At the PBE+D3(BJ) level, Pt3S2Se4 [P-3m1] (+1.5% uniaxial strain along [11-20], other dimensions held) shows a calculated band gap of 0.00 eV.
When ScIn3 (Pm-3m) is measured, the volume is 22.18 Å³/atom (diffraction). According to DFT (PBEsol), L12 ScIn3 has a V/N of 22.0 Å³/atom.
According to DFT (PBEsol), Pb3SSe2 [P-3m1] has a formation energy of -0.54 eV per atom.
At the GFN1-xTB (tight binding) level, Ga3PAs2 [P3m1] (P3m1-ordered, unlike-pair fraction 17%) shows a V/N of 23.5 Å³/atom.
According to DFT-LDA, an atomically thin sheet of Ge2SSe has a hole effective mass (harmonic mean over directions) of 0.317 mₑ.
Experiment gives TiO2 (P42/mnm) an electronic permittivity of 6.34 (average over crystal directions). Experiment gives TiO2 (phase not stated) a refractive index of 2.58. According to DFT (PBEsol), baddeleyite-type TiO2 [P21/c] has a lowest zone-centre optic mode frequency (negative when imaginary) of 136.3 1/cm, an average high-frequency dielectric constant of 7.722 and a long-wavelength index of refraction (isotropic average) of 2.779.
At the r2SCAN meta-GGA level, GeSi3 [P21/m] (at 4.5 GPa) shows a calculated band gap of 0.41 eV.
According to PET-OMat-S (machine-learned potential), Ti5Nb2NiSi8 [Pm] (remark: without LO-TO splitting) has a maximum zone-center phonon frequency (no LO-TO splitting) of 440 1/cm.